Computed values

According to SevenNet-l3i5 (machine-learned potential), Mg2Ir3Ga in R-3m has a heat of formation of -0.42 eV/atom.
According to DFT-r2SCAN, InCoZrMg in No. 93 has a density of electronic states g(E) within roughly 0.4 eV on either side of the Fermi level of 0.479 states/eV per atom.
At the DFT-PBEsol level, Al$_2$AgPd$_6$ in No. 69 shows a heat of formation of -0.54 eV/atom.
According to DFT-r2SCAN, AlCo$_3$Mo$_2$ in No. 65 has a cell parameter a of 4.198 Å, a lattice constant b of 13.01 Å, a c-axis length of 2.701 Å, a volumetric mass density of 8.905 g cm⁻³, a ⟨d$_{NN}$⟩ of 2.426 Å and a closest interatomic contact involving molybdenum of 2.536 Å.
According to AM05, Ge$_3$Si$_3$N$_8$ in No. 146 (remark: doubtful) has a hole eff. mass (directional harmonic avg.) of 1.446 m0.
At the evGW0@r²SCAN level, Al$_4$In$_2$As$_5$P in No. 156 shows a calculated E$_{gap}$ of 1.73 eV.
According to r²SCAN+D3(BJ), Hf$_3$S$_5$Te in No. 156 has a volumetric mass density of 6.468 g cm⁻³, a ⟨d$_{NN}$⟩ of 2.572 Å, a cell parameter a of 3.668 Å and a mean distance between the Hf site and its first-shell neighbors of 2.538 Å.
According to r²SCAN+D3(BJ), CdSn3O4 in I4mm has a heat of formation of -1.30 eV/atom.
At the EV93 level, Sc$_4$SSe$_5$ in No. 12 shows a density of electronic states g(E) within roughly 0.2 eV on either side of the Fermi level of 0.064 states/eV per atom.
According to DFT-r2SCAN, HfTa$_2$C in No. 194 (at p = 15 GPa) has a density of electronic states g(E) within roughly 0.2 eV on either side of the Fermi level of 0.791 states/eV per atom.
At the DFT-r2SCAN level, Y4Co3Zn in Pmm2 (+1% biaxial strain in the (010) plane) (remark: doubtful: it relaxed to a cell whose proportions differ from the given one's by over 8%) shows a cell volume per atom of 21.9 Å³/atom.
According to PET-OMat-S (machine-learned potential), Al$_2$AuNi$_3$ in No. 191 (remark: without LO-TO splitting) has an ω$_{max}$(Γ) of 370 cm^-1.
At the vdW-DF3-opt1 level, WTl$_2$Br$_6$ in No. 225 shows a density of electronic states g(E) within roughly 0.2 eV on either side of the Fermi level of 1.002 states/eV per atom.
According to DFT-PBEsol, CaPb2SnTe3S in Pm has a heat of formation of -0.69 eV/atom.
At the PET-OMat-S (machine-learned potential) level, MoTi$_3$Si$_4$C$_8$ in No. 160 (at p = 1.5 GPa) shows a cell volume per atom of 11.7 Å³/atom.
According to PET-OMat-S (machine-learned potential), Mg$_2$Hg$_2$SeTe$_3$ in No. 156 has a Voigt–Reuss–Hill shear modulus of 12.24 GPa, an E$_{VRH}$ of 32.92 GPa, an elastic constant C$_{11}$ of 52.94 GPa, an elastic constant C$_{12}$ of 29.61 GPa, an elastic constant C$_{13}$ of 23.47 GPa and an elastic constant C$_{33}$ of 58.96 GPa.
According to SevenNet-0 (machine-learned potential), Cu$_6$Pt$_5$Ni$_3$Co$_2$ in No. 1 (P1 configuration, 47% heteroatomic pairs) has a relative energy taking the P1 atomic ordering with 59% unlike-species pairs as zero of 54.92 meV atom⁻¹.
At the DFT-HSE06 level, WTiK$_2$N$_4$ in No. 82 shows a calculated minimum direct band gap of 3.121 eV, a Voigt–Reuss–Hill shear modulus of 30.51 GPa, an E$_{VRH}$ of 78.28 GPa, an elastic constant C$_{11}$ of 121.8 GPa, an elastic constant C$_{12}$ of 20.53 GPa and an elastic constant C$_{13}$ of 43.52 GPa.
According to PET-OMAD-S (machine-learned potential), InMg$_4$Se$_5$ in No. 139 has an elastic constant C$_{44}$ of 30.95 GPa, a Poisson's ratio (Hill) of 0.248, a longitudinal sound velocity v$_l$ (polycrystalline) of 4.752 km/s, an isotropic aggregate V$_S$ of 2.752 km/s and a Debye temperature from elastic wave velocities of 328.6 K.
According to rigid-ion Morse (force field), Mg$_3$Sr$_2$BaO$_6$ in No. 5 (shear strain of +3% between the [100] and [010] directions) has an energy relative to the unstrained structure of 0.995 meV atom⁻¹ and a τ of 0.658 GPa.
According to DFT-PBEsol, anatase (TiO$_2$) ((001) biaxial strain, ε$_∥$ = -3%, ε$_⊥$ = 0) (remark: without LO-TO splitting) has an ω$_{max}$(Γ) of 722 cm^-1. When unstrained TiO2 (anatase, I41/amd) is measured, the highest zone-centre phonon is 639 cm⁻¹ (powder, Raman).
At the DFT-PBEsol level, delafossite AlCuO$_2$ in No. 166 shows an average electron effective mass of 0.67 m0.
At the DFT-r2SCAN level, Hf$_2$SeS in No. 164 (fixed Ti$_2$SeS cell) shows a ⟨d$_{NN}$⟩ of 2.530 Å and an avg. NN distance at the Hf site (6 neighbors) of 2.539 Å.
At the DFT-r2SCAN level, InZnPd$_4$Sc$_2$ in No. 166 shows a density of electronic states g(E) within roughly 0.2 eV on either side of the Fermi level of 0.507 states/eV per atom.